Computed values

compound	symmetry	system	functional	result	experimental value
KV2O2F5	I4/mmm	-	r2SCAN+rVV10	cell volume per atom 12.1 Å³ per atom	-
Ni2Hf3Ta2O13	C2/m	-	DFT-PBE	cell volume per atom 13.3 Å³ per atom	-
Cs2AgBi	Cmme	-	r2SCAN+rVV10	enthalpy of formation -0.38 eV atom⁻¹	-
Ar2AgBiF6	Fm-3m	-	DFT (r2SCAN)	modulus of elasticity in shear 11 GPa; Young's modulus 29 GPa	-
CsCl	P-6m2	-	r2SCAN+rVV10	ρ 3.38 g/cm³; energy relative to competing phases 46 meV/atom; E_coh 3.34 eV atom⁻¹	CsCl (Pm-3m): density 3.97 g/cm³ (288 to 298 K), cohesive energy 3.23 eV per atom
Li2CaC3	I4/mmm	-	r2SCAN+rVV10	cell volume per atom 11.3 Å³ per atom	-
Ba3TaVO8	P-3	-	hybrid DFT (HSE06)	theoretical energy band gap 5.22 eV	-
Cs3Ba2SbBr4	R-3m	temperature: 300	Boltzmann equation in PET-MAD, on a structure that the potential relaxed and DFT didn't	off-diagonal share of the lattice thermal conductivity at room temperature in an MLIP-based BTE calculation 31 %; proportion of heat-carrying phonon scattering due to 4-phonon interactions at room temperature (Peierls-Boltzmann equation, machine-learning force field) 21 %; phonon mean free path at 50% cumulative lattice thermal conductivity at room temperature (BTE, machine-learning potential) 3.8 nm; a-axis lattice thermal conductivity at room temperature (BTE, machine-learned potential) 0.44 W m⁻¹ K⁻¹; BTE-calculated LTC along the b axis at room temperature using a machine-learning force field (MLFF) 0.44 W m⁻¹ K⁻¹; lattice contribution to the c-axis thermal conductivity at room temperature from Boltzmann transport theory with a machine learning potential (MLP) 0.35 W m⁻¹ K⁻¹	-
RbLuHf2O6	P-3m1	-	hybrid DFT (HSE06)	enthalpy of formation -3.21 eV atom⁻¹	-
RbCoO3	P63/mmc	-	DFT (r2SCAN)	ρ 4.35 g/cm³; energy relative to competing phases 109 meV/atom; E_coh 3.98 eV atom⁻¹; electronic density of states at the Fermi level N(E_F) 0.46 per eV per atom	-
NaIn4Br5	Cmcm	-	r2SCAN+rVV10	ρ 4.62 g/cm³; energy relative to competing phases 56 meV/atom; E_coh 2.81 eV atom⁻¹	-
hexagonal LiZnSb	P63mc	-	DFT (r2SCAN)	bulk modulus B 51 GPa	-
SrBeNBr	Cmce	-	DFT (r2SCAN)	enthalpy of formation -1.67 eV atom⁻¹	-
Ag2PdF6	P-3m1	-	hybrid DFT (HSE06)	theoretical min. direct gap 2.89 eV	-
CdSO4	I-42m	-	DFT (r2SCAN)	modulus of elasticity in shear 33 GPa; Young's modulus 88 GPa	-
Li2CrCl4	C2/m	-	DFT-PBE	net spin moment 0.00 μB/atom	-
Bi2MgTe4	R-3m	-	r2SCAN+rVV10	enthalpy of formation -0.47 eV atom⁻¹	-
LaCo2Zn2	I4/mmm	-	DFT-PBE	ρ 7.44 g/cm³; energy relative to competing phases 94 meV/atom; E_coh 3.43 eV atom⁻¹; electronic density of states at the Fermi level N(E_F) 0.68 per eV per atom	-
Mg3Rh	P63/mmc	-	DFT (r2SCAN)	net spin moment 0.00 μB/atom	-
CaY2O4	Cmcm	-	DFT (r2SCAN)	ρ 4.74 g/cm³; energy relative to competing phases 74 meV/atom; E_coh 6.71 eV atom⁻¹	-
Hf2Zr3N5	R3m	-	DFT (r2SCAN)	enthalpy of formation -1.94 eV atom⁻¹	-
Li2PSe3	P-31m	-	DFT-PBE	ρ 3.75 g/cm³; energy relative to competing phases -62 meV/atom; E_coh 3.16 eV atom⁻¹	-
LaSbAs	P4/nmm	-	DFT-PBE	enthalpy of formation -0.90 eV atom⁻¹	-
VCu4Al	F-43m	-	DFT (r2SCAN)	maximum local magnetic moment 2.39 Bohr magnetons; magnetisation μ_0M 0.00 T; absolute value of the spin polarization at E_F 0.0 %; energy gain of the FM state over the most stable alternative spin configuration -18 meV per magnetic atom	-
HfTaC	P3m1	-	rev-vdW-DF2	cell volume per atom 14.8 Å³ per atom	-
vacancy-ordered double perovskite Rb2TeCl6	-	-	DFT-PBE	cell volume per atom 32.8 Å³ per atom	volume 29.77 Å³/atom (diffraction)
Ruddlesden–Popper Cs2PbI2Cl2	-	-	DFT (r2SCAN)	cell volume per atom 44.5 Å³ per atom	-
Na2CrO4	Cmcm	-	DFT (r2SCAN)	cell volume per atom 13.5 Å³ per atom	volume 13.84 Å³/atom (diffraction)
GaAlSiO4	P63	-	DFT (r2SCAN)	ρ 3.11 g/cm³; energy relative to competing phases 155 meV/atom; E_coh 5.78 eV atom⁻¹	-
MnRuBr5	P1	-	r2SCAN+U+rVV10	maximum local magnetic moment 4.44 Bohr magnetons; magnetisation μ_0M 0.00 T; energy gain of the FM state over the most stable alternative spin configuration -30 meV per magnetic atom	-
La2(CN2)3	C2/m	-	DFT (r2SCAN)	static dielectric constant κ 12.0	-
K2MgCdBr6	C2/m	-	DFT (r2SCAN)	cell volume per atom 29.2 Å³ per atom	-